Calculated properties

We ran DFT (PBEsol) on Bi2O2S in I4/mmm and found that its formation energy is -1.0 eV/atom.
When GeSbZr(100) surface in P4/nmm (5.7 Å thick film) is calculated with DFT (PBE) (remark: doubtful), the density of states within about 0.2 eV of the Fermi level is 0.681 states/eV per atom.
When ordered Ga0.5Al0.5As0.5Sb0.5(11-20) surface in P3m1 (4.2 Å thick film) is calculated with DFT (PBEsol), the electron affinity is 3.9 eV.
When AlAs2Ga2P(100) surface in I-4m2 (7.9 Å thick film) is calculated with DFT (PBEsol), the ionization energy is 5.2 eV.
When a neutral vacant Mg site (VMg) in MgO in P4_2/mnm (Mg-rich case, periodic cell with 32 atoms) is calculated with MACE-MPA-0 (machine-learned potential), the formation energy is 7.4 eV.
We ran PBEsol+D3(BJ) on a neutral vacant C site (VC) (site 4 of 4) in ordered Si2.5Ge0.5C2 in Cm (30-atom supercell, elemental reference states) (remark: doubtful: it includes the strain energy of another functional's geometry) and found that its formation energy is 1.2 eV.
When a neutral vacant Ba site (VBa) in BaIn4 in I4/mmm (supercell of 25 atoms) is calculated with DFT (PBEsol), the mean outward shift of the defect site's first shell of neighbours is -0.020 Å and the largest shift of a host atom is 0.218 Å.
We ran PW91 on AlLaO3(100) surface in I4/mcm (5.4 Å thick film) (remark: doubtful: it includes the strain energy of another functional's geometry) and found that its surface energy is 1.3 J/m2.
When ordered Ba0.5Ca0.5RuO3 in Fm-3m is calculated with MACE-MPA-0 (machine-learned potential), the formation energy is -1.8 eV/atom.
When CuGaGe2O6 in R3 is calculated with DFT-LDA, the lattice constant a is 4.967 Å and the lattice constant c is 13.15 Å.
When H7Na5O18Se4 in P-1 is calculated with r2SCAN meta-GGA, the calculated widest gap near the Fermi level is 4.236 eV and the calculated gap between filled and empty levels is 4.236 eV.
When N8TaW7 in Pm is calculated with r2SCAN meta-GGA, the lattice constant a is 5.738 Å, the lattice constant b is 2.864 Å and the lattice constant c is 9.986 Å.
When ordered Al0.75In0.25(100) surface in I4/mmm (10.5 Å thick film) is calculated with DFT-LDA, the density of states within about 0.2 eV of the Fermi level is 0.466 states/eV per atom.
We ran r2SCAN meta-GGA on Al2CuNi(110) surface in P4/mmm (6.1 Å thick film) and found that its work function is 4.8 eV.
We ran DFT (PBE) on NiPdSi2 in P2_1 and found that its volume is 13 Å³/atom.
We ran HSE06@PBE on rock-salt ClLi(110) surface in Fm-3m (14.6 Å thick film) and found that its calculated smallest direct gap is 6.432 eV. When bulk ClLi (rock-salt, Fm-3m) is measured, the band gap is 9.5 eV (approximate).
We ran DFT (PBEsol) on C substituting for N in GaAl3N4 in P-43m (25% C) and found that its net spin moment of the cell is 0.991 μB and its largest spin moment on one atom is 0.293 μB.
When AsI3 in P-31m is calculated with PBE+D3(BJ), the volume is 37 Å³/atom. As measured, AsI3 (R-3) has a volume of 40.19 Å³/atom (diffraction).
We ran DFT (PBE) on an isolated sheet of STa3Te5 (remark: doubtful: it includes the strain energy of another functional's geometry) and found that its formation energy is -0.4 eV/atom.
When a (10-10)-oriented slab of BP (about 8 Å thick, with indium in place of the outermost boron) is calculated with DFT (PBEsol), the mean distance to the nearest neighbour is 2.063 Å, the height between the outermost atoms is 8.635 Å and the distance from a replaced site to the nearest atom of the rest of the film is 2.672 Å.
We ran r2SCAN+D3(BJ) on Nb2W2S5TeSe2 in Pm and found that its volume is 20 Å³/atom.
When Al5N6Sc in C2/m is calculated with LAK, the calculated band gap is 3.4 eV.
When BGaInP3(11-20) surface in P3m1 (5.6 Å thick film) is calculated with DFT (PBEsol), the mean distance to the nearest neighbour is 2.172 Å, the distance between the film's outermost nuclei is 4.548 Å and the shortest distance between two atoms is 1.915 Å.
We ran r2SCAN meta-GGA on IrNiPt6Si8 in Cm and found that its density of states within about 0.4 eV of the Fermi level is 0.233 states/eV per atom and its energy of mixing from Pt3NiSi4 and Pt3IrSi4 in the Cm structure is -0.462 meV/atom.
When neutral antisite Al on the Y sublattice (AlY) in AlSi2Y2 in C2/m (35-atom supercell, elemental reference states) is calculated with MACE-MPA-0 (machine-learned potential), the formation energy is 2.6 eV.
When In replacing Si (InSi) (site 5 of 5) in ordered Ge0.5Si2.5N4 in Pm (1/15 substitution) is calculated with PET-OMat-S (machine-learned potential), the substitution energy is 5.0 eV.
We ran DFT (PBEsol) on a neutral vacant O site (VO) in OSTi2 in Imm2 (supercell of 32 atoms) and found that its mean outward shift of the defect site's first shell of neighbours is 0.078 Å and its largest shift of a host atom is 0.117 Å.
When an isolated sheet of MoSeTe in P-3m1 (4L) is calculated with r2SCAN+D3(BJ), the electron affinity is 4.5 eV.
We ran PBE+D3(BJ) on a neutral Mo-on-W antisite (next to 6 Se) in WMoSe3Te in P3m1 (36-atom cell) and found that its mean outward shift of the defect site's first shell of neighbours is -0.002 Å and its largest shift of a host atom is 0.005 Å.
We ran DFT (PBE) on a neutral vacant Ir site (VIr) in A15 IrTi3 (Ti-rich case, periodic cell with 32 atoms) and found that its formation energy is 2.4 eV.
We ran CHGNet 0.3.0+D3(BJ) (machine-learned potential) on ordered Sn0.5Ge0.5O2(100) surface in P-42_1m (9.2 Å thick film) and found that its surface energy is 1.1 J/m2.
When a (10-10) film of GaN (about 14 Å thick, with In for the outermost Ga) is calculated with DFT (PBEsol), the electron affinity is 4.3 eV.